At the PBE+D3(BJ) level, a neutral Ga vacancy (site 1 of 4) in ordered GaSe0.75S0.25 (Imm2, orthorhombic) (32-atom simulation cell) (remark: doubtful: the moment doesn't fit the electron count, so bands are partly filled on this k-mesh) shows a computed maximum bandgap in the neighbourhood of the Fermi energy of 0.775 eV and a computed highest occupied to lowest unoccupied eigenvalue gap of 0.000 eV.
At the HSE03 level, Cl replacing O in TiSiN2O (Cc, monoclinic) (25% Cl-doped) shows a computed maximum bandgap in the neighbourhood of the Fermi energy of 2.231 eV, a computed highest occupied to lowest unoccupied eigenvalue gap of 1.145 eV, a total spin magnetic moment of the cell of 1 μ_B and a largest single-site spin moment (m_max) of 0.626 μ_B.
At the HSE06 hybrid DFT level, N replacing C (site 6 of 6) in SnSi5C6 (P3m1, trigonal) (1-in-24 replacement) (remark: doubtful) shows a computed maximum bandgap in the neighbourhood of the Fermi energy of 0.951 eV, a total spin magnetic moment of the cell of 0.500 μ_B and a largest single-site spin moment (m_max) of 0.009 μ_B.
At the HSE06+D3(BJ) level, Sb replacing Se (site 2 of 4) in aluminium selenide (R3, rhombohedral) (1-in-24 replacement) shows a computed maximum bandgap in the neighbourhood of the Fermi energy of 1.777 eV, a computed highest occupied to lowest unoccupied eigenvalue gap of 0.239 eV, a total spin magnetic moment of the cell of 1 μ_B and a largest single-site spin moment (m_max) of 0.094 μ_B. As measured, undoped Al2Se3 (α) has a band gap of 3.1 eV.
At the DFT-LDA level, a neutral Se vacancy (site 3 of 4) in ordered In0.75Ga0.25Se (P3m1, trigonal) (32-atom simulation cell) shows a computed maximum bandgap in the neighbourhood of the Fermi energy of 0.343 eV and a computed highest occupied to lowest unoccupied eigenvalue gap of 0.343 eV.
At the HSE06 hybrid DFT level, a neutral O vacancy (next to 1 Ge and 2 Sn) in ordered Sn0.5Ge0.5O2 (Pnc2, orthorhombic) (24-atom simulation cell) shows a computed maximum bandgap in the neighbourhood of the Fermi energy of 2.324 eV and a computed highest occupied to lowest unoccupied eigenvalue gap of 2.324 eV.
At the DFT (PBE) level, S substituting for Cl (site 1 of 3) in K6Cl5Br (C2/m) (10% S) shows a computed maximum bandgap in the neighbourhood of the Fermi energy of 3.968 eV and a computed highest occupied to lowest unoccupied eigenvalue gap of 0.000 eV.
According to SCAN, Hf replacing Zr in pyrochlore-type lanthanum zirconium oxide (1-in-8 replacement) has a computed maximum bandgap in the neighbourhood of the Fermi energy of 4.442 eV and a computed highest occupied to lowest unoccupied eigenvalue gap of 4.442 eV.
At the DFT (PBE) level, F substituting for O (next to 1 Sn) in Pb2TiSnO6 (I4mm) (16.7% F) shows a computed maximum bandgap in the neighbourhood of the Fermi energy of 1.426 eV and a computed highest occupied to lowest unoccupied eigenvalue gap of 0.271 eV.
According to DFT (PBE), a neutral Tl-on-Ga antisite in a sheet of TlGaSSe (36-atom cell) has a computed maximum bandgap in the neighbourhood of the Fermi energy of 0.525 eV and a computed highest occupied to lowest unoccupied eigenvalue gap of 0.525 eV.
At the HSE03 level, a neutral Ti vacancy in rutile (titania) (24-atom simulation cell) shows a computed maximum bandgap in the neighbourhood of the Fermi energy of 1.766 eV, a computed highest occupied to lowest unoccupied eigenvalue gap of 0.000 eV, a total spin magnetic moment of the cell of 4 μ_B and a largest single-site spin moment (m_max) of 0.719 μ_B. As measured, undoped TiO2 (rutile, P42/mnm) has a band gap of 3.1 eV (bulk).
At the HSE06+D3(BJ) level, AlGa5As6 (R3, rhombohedral) shows a computed maximum bandgap in the neighbourhood of the Fermi energy of 1.298 eV and a computed highest occupied to lowest unoccupied eigenvalue gap of 1.298 eV.
At the AM05 level, S replacing N in aluminium nitride (F-43m, cubic) (1-in-27 replacement) shows a computed maximum bandgap in the neighbourhood of the Fermi energy of 3.055 eV and a computed highest occupied to lowest unoccupied eigenvalue gap of 0.000 eV. When undoped AlN (zincblende, F-43m) is measured, the band gap is 5.34 eV.
At the DFT-LDA level, a neutral Hf-on-Zr antisite in HfZrO4 (P-4m2) (48-atom cell) shows a computed maximum bandgap in the neighbourhood of the Fermi energy of 4.199 eV and a computed highest occupied to lowest unoccupied eigenvalue gap of 4.199 eV.
According to HSE03, a neutral Se vacancy in Hg2SeTe (R3m) (28-atom cell) has a computed maximum bandgap in the neighbourhood of the Fermi energy of 0.229 eV and a computed highest occupied to lowest unoccupied eigenvalue gap of 0.229 eV.
At the PBE0@PBE level, N replacing O (site 5 of 8) in silicon dioxide (P1, triclinic) (6.25% N-doped) shows a computed maximum bandgap in the neighbourhood of the Fermi energy of 3.625 eV, a computed highest occupied to lowest unoccupied eigenvalue gap of 3.461 eV, a total spin magnetic moment of the cell of 1 μ_B and a largest single-site spin moment (m_max) of 0.278 μ_B. Experimentally, undoped SiO2 (hexagonal, P3121) has a band gap of 8.9 eV (direct).
According to HSE06 hybrid DFT, C replacing N (site 4 of 8) in ordered In0.375Ga0.5Al0.125N (Pm, monoclinic) (12.5% C-doped) has a computed maximum bandgap in the neighbourhood of the Fermi energy of 0.596 eV and a computed highest occupied to lowest unoccupied eigenvalue gap of 0.000 eV.
According to DFT (PBEsol), ordered Mg0.5Zn0.5Sn0.5Ge0.5O3 (R3, rhombohedral) has a computed maximum bandgap in the neighbourhood of the Fermi energy of 2.347 eV and a computed highest occupied to lowest unoccupied eigenvalue gap of 2.347 eV.
At the HSE03 level, α-trisilicon tetranitride shows a computed maximum bandgap in the neighbourhood of the Fermi energy of 5.887 eV and a computed highest occupied to lowest unoccupied eigenvalue gap of 5.887 eV. Experiment gives it an optical gap of 5.6 eV (powder, diffuse reflectance edge).
According to HSE06@PBE, a neutral As-on-Al antisite defect in zincblende aluminium arsenide (F-43m, cubic) (32-atom simulation cell) has a computed maximum bandgap in the neighbourhood of the Fermi energy of 0.762 eV and a computed highest occupied to lowest unoccupied eigenvalue gap of 0.762 eV. In experiments on undoped AlAs (F-43m), the band gap is 2.2 eV (298 K).
At the PBE+rVV10L level, a neutral Cl vacancy in monoclinic KO3Cl (40-atom simulation cell) shows a computed maximum bandgap in the neighbourhood of the Fermi energy of 2.633 eV and a computed highest occupied to lowest unoccupied eigenvalue gap of 1.209 eV. Measurements on undoped KO3Cl (P21/m) find a band gap of 8.0 eV (reflection and photoemission yield spectra).
According to PBE+D3, Ga replacing Zn (3-fold site) in ordered ZnSn0.5Ge0.5O3 (R3, rhombohedral) (1-in-8 replacement) has a computed maximum bandgap in the neighbourhood of the Fermi energy of 1.834 eV and a computed highest occupied to lowest unoccupied eigenvalue gap of 0.000 eV.
At the r2SCAN+D3(BJ)-ATM level, Si replacing Ga (site 2 of 3) in ordered In0.5Ga0.5N (Cm, monoclinic) (1-in-9 replacement) shows a computed maximum bandgap in the neighbourhood of the Fermi energy of 0.792 eV and a computed highest occupied to lowest unoccupied eigenvalue gap of 0.000 eV. As measured, In0.5Ga0.5N (alloy, wurtzite, P63mc) has a band gap of 1.75 eV (film, 295 K, optical absorption).
At the HSEsol level, a neutral Al vacancy (site 1 of 3) in Al3GaO6 (Cm) (30-atom cell) shows a computed maximum bandgap in the neighbourhood of the Fermi energy of 3.754 eV, a computed highest occupied to lowest unoccupied eigenvalue gap of 1.558 eV, a total spin magnetic moment of the cell of 3 μ_B and a largest single-site spin moment (m_max) of 0.687 μ_B. In experiments on Al3GaO6 (alloy, R-3c), the band gap is 7.88 eV (film, XPS energy-loss onset).
According to HSE06 hybrid DFT, a neutral Br self-interstitial in cesium aluminum bromide (Pnma, orthorhombic) (24-atom simulation cell) has a computed maximum bandgap in the neighbourhood of the Fermi energy of 2.903 eV, a computed highest occupied to lowest unoccupied eigenvalue gap of 1.886 eV, a total spin magnetic moment of the cell of 1 μ_B and a largest single-site spin moment (m_max) of 0.495 μ_B.
At the PBE0@PBE level, a neutral O self-interstitial in rocksalt zinc(II) oxide (32-atom simulation cell) shows a computed maximum bandgap in the neighbourhood of the Fermi energy of 3.369 eV and a computed highest occupied to lowest unoccupied eigenvalue gap of 3.369 eV. As measured, undoped ZnO (wurtzite, P63mc) has a band gap of 3.2 eV.
According to B3LYP, SnSiO4 (Cmmm) has a computed maximum bandgap in the neighbourhood of the Fermi energy of 4.317 eV and a computed highest occupied to lowest unoccupied eigenvalue gap of 4.317 eV.
At the r2SCAN meta-GGA level, SnAg2MgS4 (I-4, tetragonal) shows a computed maximum bandgap in the neighbourhood of the Fermi energy of 1.161 eV and a computed highest occupied to lowest unoccupied eigenvalue gap of 1.161 eV.
According to DFT (PBEsol), Si substituting for Al in Ga3AlN4 (P-43m) (1 in 4) has a computed maximum bandgap in the neighbourhood of the Fermi energy of 2.295 eV and a computed highest occupied to lowest unoccupied eigenvalue gap of 0.000 eV. Measurements on Al0.25Ga0.75N (alloy, amorphous) find an optical gap of 4.1 eV (film, from transmission cutoff near 300 nm, UV-visible transmission).
At the B3LYP level, S replacing Se in naumannite (silver(I) selenide) (1-in-8 replacement) (remark: doubtful) shows a computed maximum bandgap in the neighbourhood of the Fermi energy of 0.521 eV and a computed highest occupied to lowest unoccupied eigenvalue gap of 0.521 eV. In the lab, undoped Ag2Se (orthorhombic, P212121) shows a band gap of 0.15 eV.
According to DFT-LDA, MgCdZn2O4 (Amm2) has a computed maximum bandgap in the neighbourhood of the Fermi energy of 0.757 eV and a computed highest occupied to lowest unoccupied eigenvalue gap of 0.757 eV.
According to HSE06@PBE, galena (lead sulphide) (Fm-3m, cubic) has a computed maximum bandgap in the neighbourhood of the Fermi energy of 0.882 eV and a computed highest occupied to lowest unoccupied eigenvalue gap of 0.882 eV. Experiment gives it a band gap of 0.4 eV (galena).